First-principles data

intermetallic TiW₂Al₆ [C222] (at 9 gigapascals) was studied in PBEsol, where its calculated band gap equals 0.00 eV.
the cadmium beryllium telluride Cd₃Be₂Te₅ [Imm2] was studied in GLLB-SC, where its calculated band gap equals 2.23 eV.
C₂H₅N₃O₃ [Cc] (at 1 gigapascals) was studied in HISS, where its calculated band gap equals 5.24 eV.
Within HSE06, the tungsten titanium sulfide W₂TiS₆ [P-6m2] is found to have a calculated band gap of 0.00 eV.
Within PBEsol+SOC, intermetallic TiIrCoRu [F-43m] is found to have a calculated band gap of 0.00 eV.
Within r2SCAN+rVV10, HfPtS₂Se₂ [Cm] is found to have a calculated band gap of 0.59 eV.
Within HSE06, CdSn₃S₃Se [R3m] (lattice fixed to that of CdPb₃S₃Se) is found to have a calculated band gap of 0.95 eV.
Within r2SCAN, ZrIr2Si [Cmcm] (-2.25% biaxial strain in the (010) plane) is found to have a calculated band gap of 0.00 eV.
Bi-I (+0.75% axial strain in the [11-20] direction) was studied in PBEsol, where its calculated band gap equals 0.00 eV. As measured, unstrained Bi (R-3m) has a smallest direct gap of 0.01 eV (0 K, L-point gap of a semimetal, indirect band overlap).
Ba₂Pd₂SeS₃ [Ima2] was studied in HSE12, where its calculated band gap equals 1.69 eV.
ReOF₄ [C2/c] was studied in HSE06, where its calculated band gap equals 3.03 eV.
intermetallic Ir₃Ni [P4/mmm] (lattice fixed to that of Pt₃Ni) was studied in LDA+SOC, where its calculated band gap equals 0.00 eV.
Within LDA, CrRh2Sn [I4/mmm] is found to have a calculated band gap of 0.00 eV.
intermetallic PdAl₃Bi₃ [I4mm] was studied in HSE06, where its calculated band gap equals 0.00 eV.
Within HSE06, B2 RuAl [Pm-3m] (-0.8% biaxial strain in the (110) plane) is found to have a calculated band gap of 0.00 eV. Experimentally, unstrained RuAl (Pm-3m) has a band gap of 0 eV (metallic, no gap).
the thallium calcium lead bromide Tl₂CaPbBr₆ [Fm-3m] was studied in B3LYP, where its calculated band gap equals 4.28 eV.
CO2 [Pnma] (at 1 GPa) was studied in DD-RSH-CAM, where its calculated band gap equals 12.17 eV.
Within r2SCAN+D3(BJ), HBr phase III [Cmc2₁] is found to have a calculated band gap of 5.26 eV.
Within r2SCANh, wurtzite-stannite Cu₂HgGeS₄ is found to have a calculated band gap of 1.07 eV. In the lab, it shows a band gap of 1.6 eV (high-temperature orthorhombic).
Sc3CuSiSe7 [P63] was studied in PBE0, where its calculated band gap equals 2.94 eV.
Within HSE06, Zr3AlSe [Cmcm] is found to have a calculated band gap of 0.00 eV.
Within HSE06, Cu2GeTe3 [Imm2] (+1% uniaxial strain along [001]) is found to have a calculated band gap of 0.00 eV.
Within HSE06, Ru₇Ge₃Si [P-6m2] is found to have a calculated band gap of 0.00 eV.
Within r2SCANh, GdCuOSe [P4/nmm] is found to have a calculated band gap of 2.53 eV.